DFT results

Ti8CN3 (P2/m), at 9 GPa / PET-OMat-S (machine-learned potential) / V/N: 12 Å³/atom
Fe2Sb3O7 (Cmc2_1, #36) / DFT-r2SCAN / net magnetization: 0.0 Bohr magnetons per atom
wolframite-type InVO4 (P2/c) / DFT-PBEsol (remark: without LO-TO splitting) / highest phonon wavenumber at q = 0 (without LO–TO splitting): 805 cm⁻¹ [lab value: InVO4 (Cmcm): highest zone-centre phonon 918 cm⁻¹ (Raman)]
ordered Si0.375Ge0.625 (Pmm2, #25) / GFN1-xTB (tight binding) (remark: without LO-TO splitting) / highest phonon wavenumber at q = 0 (without LO–TO splitting): 403 cm⁻¹
ordered SnS0.75SeTe0.25 (P3m1, #156) / r2SCAN+D3(BJ) / V/N: 25 Å³/atom
magnesium aluminum oxide (R3m, #160), -1.5% biaxial strain in the (0001) plane, other dimensions held / DFT-PBE / ε(0): 8 [lab value: unstrained MgAl2O4 (spinel, Fd-3m): static permittivity 8 (single crystal, at 1 MHz)]
Al12As9SbP2 (Pm, #6) / CHGNet 0.3.0 (machine-learned potential) / V/N: 23 Å³/atom
vanadium diboride (P6_3/mmc, #194) / DFT-r2SCAN / E_form: -0.7 eV per atom [lab value: VB2 (P6/mmm): formation enthalpy -48.7 kcal/mol, or -0.704 eV/atom (298 K)]
ordered ZnTe0.75S0.25 (Cc, #9), P1 order with 42% unlike pairs / DFT-PBEsol / orientationally averaged effective hole mass (harmonic average): 0.233 m_0 / E − E(Cm ordering): -4.080 meV/atom
Li2YInO4 (I-4m2, #119) / DFT-PBEsol (remark: doubtful: the cell is unstable against strain in DFT) / elastic tensor component C11: 0.93 GPa / elastic tensor component C12: 352.0 GPa / elastic tensor component C13: 73.10 GPa / elastic tensor component C33: 67.17 GPa / elastic tensor component C44: 64.24 GPa
Ta5WC6 (Cmmm, #65) / MACE-MPA-0 (machine-learned potential) / E_form: -0.5 eV per atom
DyHf2Zr (Pmm2) / DFT-PBEsol / volumetric mass density: 10.97 g/cm³ / average nearest-neighbour interatomic distance: 3.137 Å / a-axis length: 3.202 Å / unit cell dimension b: 5.120 Å / unit-cell parameter c: 5.635 Å / average of the 12 shortest interatomic distances from the Dy site: 3.211 Å
InAl2As2Bi (P3m1) / DFT (LDA) / K_0: 54 GPa
Ge3SSeTe (Cm, #8), +2.25% shear strain between [010] and [001] / DFT-PBE / ΔE vs. the undeformed cell: 1.700 meV/atom / tangential stress: 0.991 GPa
Lu3NiGa5 (P-62m, #189), -1% uniaxial strain along [0001] / DFT-PBE / mean transverse strain ε_trans: 0.246 %
SiO2 (P6222), +1.2% biaxial strain in the (0001) plane / DFT-PBE (remark: doubtful: the differences between the cells may be largely numerical noise or rounding) / effective mass of electrons: 0.52 m_0 [lab value: SiO2 (amorphous): electron mass 0.5 m_e (film, tunnelling effective mass, thermally grown thin oxide, Fowler-Nordheim tunnelling)]